Calculated properties

rutile-type FeF₂, -1% (001) biaxial strain
functional: DFT-PBEsol
net magnetic moment μ: 0.00 Bohr magnetons per atom
experiment: FeF2 (amorphous): saturation moment per atom = 1.3 μB (film, approximate; saturated at high field, below 21 K, magnetization)

double perovskite Ba₂CoWO₆
functional: r²SCAN+rVV10
net magnetic moment μ: 0.30 Bohr magnetons per atom
experiment: saturation moment per atom = 0.21 μB (in a saturating field, 1.6 K, pulsed-field magnetization)

face-centered cubic Co
functional: DFT (LDA)
net magnetic moment μ: 1.60 Bohr magnetons per atom
experiment: saturation moment per atom = 1.7 μB (fcc, bulk phase value)

Bi2MnFeO6 (R3)
functional: DFT-PBEsol
net magnetic moment μ: 0.10 Bohr magnetons per atom

MoMnP₂Br₂ (P6̄m2), at the lattice parameters of MoReP₂Br₂
functional: PBE+D3(BJ)
net magnetic moment μ: 0.01 Bohr magnetons per atom

VMnP (P4/nmm), +2% (110) biaxial strain
functional: DFT-PBE
net magnetic moment μ: 0.36 Bohr magnetons per atom

CoGe (Pm-3m), on the lattice of CoFe
functional: DFT-r2SCAN
remark: doubtful
net magnetic moment μ: 0.46 Bohr magnetons per atom

MnAu₂ (I4/mmm), +2.4% (001) biaxial strain, out-of-plane dimension fixed
functional: rSCAN
net magnetic moment μ: 1.43 Bohr magnetons per atom
experiment: unstrained MnAu2 (tetragonal, I4/mmm): saturation moment per atom = 1.13 μB (in a saturating field, field-induced ferromagnetic state, fields up to 300 kOe, pulsed-field magnetization)

Bi₂RuFeO₆ (R3)
functional: HSEsol
remark: doubtful
net magnetic moment μ: 0.40 Bohr magnetons per atom

LiFeS2 (P-3m1)
functional: vdW-DF-cx
net magnetic moment μ: 0.25 Bohr magnetons per atom

TiV2NbO8 (Cmmm), -0.5% uniaxial strain along [100]
functional: DFT-PBE
net magnetic moment μ: 0.25 Bohr magnetons per atom

ordered MnGa₀.₅Al₀.₅Sn (P4mm), FM spin arrangement
functional: DFT-PBEsol
net magnetic moment μ: 0.73 Bohr magnetons per atom

MnS (P6₃/mmc), -2.4% uniaxial deformation along [112̄0]
functional: SCAN
net magnetic moment μ: 0.00 Bohr magnetons per atom

MnFe3 (P4/mmm)
functional: PW91
net magnetic moment μ: 1.85 Bohr magnetons per atom

FeB₂O₄ (C2/c)
functional: PBE+U
net magnetic moment μ: 0.00 Bohr magnetons per atom

L10 FePd
functional: DFT-PBE
net magnetic moment μ: 1.64 Bohr magnetons per atom
experiment: FePd (alloy, Fm-3m): saturation moment per atom = 1.685 μB (magnetic induction)

CoNi₄Cu₅ (P6̄m2), under 20 GPa pressure
functional: DFT-PBEsol
remark: doubtful
net magnetic moment μ: 0.15 Bohr magnetons per atom

CdFeC₂O₆ (R3̄), at the lattice parameters of CaCdC₂O₆
functional: mBJ
net magnetic moment μ: 0.40 Bohr magnetons per atom

CoCu (P6₃/mmc), +1.5% (0001) biaxial strain, out-of-plane dimension fixed
functional: DFT-PBEsol
net magnetic moment μ: 0.78 Bohr magnetons per atom

VMoS4, sheet
functional: DFT-PBEsol
net magnetic moment μ: 0.09 Bohr magnetons per atom

ordered VMoS₀.₅Se₃.₅ (P3m1)
functional: DFT-PBE
net magnetic moment μ: 0.14 Bohr magnetons per atom

CrIr₃Si₄ (R3)
functional: DFT-PBEsol
net magnetic moment μ: 0.09 Bohr magnetons per atom

RuFe₂Pd (P4/mmm), -2.4% uniaxial deformation along [100], cell otherwise fixed
functional: DFT-PBEsol
remark: doubtful
net magnetic moment μ: 0.00 Bohr magnetons per atom

MnBi2Se4, sheet
functional: PBE+U
net magnetic moment μ: 0.71 Bohr magnetons per atom